DFT results

Experimentally, unstrained BP (zinc blende, F-43m) has a highest zone-centre phonon of 794 cm⁻¹ (300 K, Raman scattering). zinc-blende BP (space group F-43m) (-1.5% biaxial strain in the (001) plane) was studied in DFT-LDA (remark: without LO-TO splitting), where its highest zone-center phonon equals 847 cm-1. Within SevenNet-0 (machine-learned potential), ordered CdS0.5Se0.5 (space group #166) is found to have a volume of 22.3 Å³/atom.